First-principles data

With PET-OMat-S (machine-learned potential), we obtain for Co2Sb2TiV in P-4m2 a volume of 16.7 Å³/atom.
With HSE06 hybrid DFT, we obtain for Si5C in P-6m2 (-3% uniaxial strain along [1-100]) a volume of 16.3 Å³/atom.
Calculations on Zn2Si in Fm-3m with revTPSS yield a volume of 16.0 Å³/atom.
With PET-MAD-S 1.6 (machine-learned potential), we obtain for Hg5S2Se3 in Imm2 a volume of 28.3 Å³/atom.
With mBEEF, we obtain for CGeSi2 in Cm a volume of 14.7 Å³/atom.
Calculations on N2SbSc4Te in P-6m2 with SevenNet-0 (machine-learned potential) yield a volume of 17.1 Å³/atom.
With LAK, we obtain for AlIn7 in Fm-3m a volume of 27.0 Å³/atom.
With LAK, we obtain for Cu2IrZn in I4/mmm a volume of 13.4 Å³/atom.
Calculations on SrO (strontia) in P63/mmc with r2SCAN meta-GGA yield a volume of 17.0 Å³/atom. Experiment gives SrO (Fm-3m) a volume of 17.01 Å³/atom (diffraction).
Calculations on CsAlF4 (cesium tetrafluoroaluminate) in P4/mmm with r2SCAN meta-GGA yield a volume of 15.0 Å³/atom. As measured, CsAlF4 (P-62m) has a volume of 16.12 Å³/atom (diffraction).
With DFT-LDA, we obtain for BiNa2S4Sc in P2/m a volume of 20.9 Å³/atom.
Calculations on L21 AlCo2Cr (biaxial ε_∥ = -1%, (001) plane) with optB88-vdW yield a volume of 11.4 Å³/atom.
Calculations on KAlTe2 in C2/c with mBEEF yield a volume of 38.6 Å³/atom.
Calculations on Nb3Rh in Pm-3n with r2SCAN meta-GGA yield a volume of 17.1 Å³/atom. Experiment gives it a volume of 16.73 Å³/atom (diffraction).
With r²SCAN+rVV10, we obtain for GaV5 in Cmmm a volume of 13.3 Å³/atom.
Calculations on AlInSb2 in P-4m2 (biaxial ε_∥ = -1%, (001) plane) with PET-OMAD-S (machine-learned potential) yield a volume of 31.4 Å³/atom.
With HSEsol, we obtain for MoTa4W in P4/mmm a volume of 16.8 Å³/atom.
With HSE06 hybrid DFT, we obtain for Au2Nb5Ta3 in Amm2 a volume of 17.7 Å³/atom.
With r2SCAN meta-GGA, we obtain for CuHfSn in P-6m2 a volume of 18.4 Å³/atom.
Calculations on F6NaRh in R-3 with DFT (PBEsol) (remark: doubtful: two programs disagree under PBEsol) yield a volume of 15.3 Å³/atom.
Calculations on Cs2Rb2IBr3 in Cm with r2SCAN meta-GGA yield a volume of 47.2 Å³/atom.
With HSE06 hybrid DFT, we obtain for AgGaHg2 in R3m a volume of 20.9 Å³/atom.
With OFR2, we obtain for BIn3N2P2 in P-4m2 a volume of 16.7 Å³/atom.
Calculations on AlAs5Ga2In2 in I-4m2 with HSE06 hybrid DFT yield a volume of 25.0 Å³/atom.